- CsZnP in P-6m2, -0.8% uniaxial strain along [1-100]: HSE06 hybrid DFT calculated band gap 1.4 eV
- triclinic Ge₄RuP₄ in #1, under uniaxial strain of -2.25% in the [100] direction, other dimensions fixed: MVS calculated band gap 1.4 eV
- rhombohedral WTiCSi in #160: DFT-LDA calculated band gap 0.0 eV
- monoclinic YAl₂BN₄ in #10: HSE06 hybrid DFT calculated band gap 1.4 eV
- rhombohedral CuInSn in #166: HSE06 hybrid DFT calculated band gap 0.0 eV
- Ca4Ni4Si3Ge in R3, on the lattice of Ca4Pt4Si3Ge: HSE12s calculated band gap 0.0 eV
- tetragonal In₂AlP₂As in #139: N12-SX calculated band gap 0.0 eV
- antifluorite K₂SnCl₆, (001)-plane biaxial strain: -1%: r2SCAN meta-GGA calculated band gap 2.9 eV
- triclinic C₄N₅S₃ in #2, under an applied pressure of 4 GPa: HSE12s calculated band gap 0.0 eV
- NiAgPd2In2 in P3m1, +2% biaxial strain in the (11-20) plane, other dimensions held: HISS calculated band gap 0.0 eV
- B2 ScP: r2SCAN meta-GGA calculated band gap 0.0 eV [observed: ScP (Fm-3m): band gap 1.1 eV]
- trigonal Ga₂Al₄Sb₃As₃ in #156: HSE06 hybrid DFT calculated band gap 0.9 eV
- orthorhombic Ru₂In₃Pb in #53: HSE03+SOC calculated band gap 0.0 eV
- monoclinic SnGe₅S₃Te₃ in #8: DFT-LDA (remark: doubtful: the gap is so narrow that the bands may be crossed or inverted) calculated band gap 0.1 eV
- tetragonal Ba₂ZnF₆ in #139, (110)-plane biaxial strain: -3%: DD-RSH-CAM calculated band gap 10.8 eV
- cubic Co₇Ag in #225, lattice parameters set to Rh₇Ag values: r²SCAN+rVV10 calculated band gap 0.0 eV
- tetragonal Ba₂SrInO in #123: MS-PBEl calculated band gap 0.0 eV
- Ca2Pd6Ga in C2/m, -1% uniaxial strain along [100]: HSE06 hybrid DFT calculated band gap 0.0 eV
- rhombohedral Mo₂Ru₅ in #166: rev-vdW-DF2 calculated band gap 0.0 eV
- orthorhombic MoPt in #51, (001)-plane biaxial strain: +1.5%: HSEsol calculated band gap 0.0 eV
- monoclinic TaNbO₅ in #8, [001]–[010] shear strain: +1.5%: HSE06 hybrid DFT calculated band gap 4.4 eV
- tetragonal Sn₄HgSeTe₄ in #107, [110]–[001] shear strain: +3%: HSE06 hybrid DFT calculated band gap 0.0 eV
- tetragonal AgCuInGaSe₄ in #82, (100)-plane biaxial strain: +3%: r²SCAN0 calculated band gap 1.8 eV
- trigonal ZnHgSSe in #156: HSEsol calculated band gap 1.2 eV
- tetragonal AlTaNi₂ in #123: HSE06 hybrid DFT calculated band gap 0.0 eV [observed: AlTaNi2 (Heusler, Fm-3m): band gap 0 eV (a metal, no gap)]
- rhombohedral MgAl₂O₄ in #160, uniaxial strain ∥ [11-20]: -3.6%: GW (G0W0@r²SCAN) calculated band gap 7.6 eV
- CoNi5In2 in I4/mmm: HISS (remark: doubtful: the cell isn't fully relaxed) calculated band gap 0.0 eV
- Rh3Tl4 in R-3m: HSE06 hybrid DFT calculated band gap 0.0 eV
- Li2Bi2ZrO4Se2 in I4/mmm: HSE06+D3(BJ) calculated band gap 2.4 eV
- tetragonal Sr₂ScO₃F in #129: DD-r²SCANH calculated band gap 6.5 eV [observed: Sr2ScO3F (K2MgF4-type layered perovskite, I4/mmm): band gap 5.38 eV (powder, diffuse reflectance spectroscopy)]
- monoclinic Nb₂Mo₅W₅ in #13, (001)-plane biaxial strain: +1%: r²SCAN+SOC calculated band gap 0.0 eV
- Nb2GeSe2 in R-3m, -3.6% uniaxial strain along [1-100], other dimensions held: r²SCAN+D3(BJ) calculated band gap 0.0 eV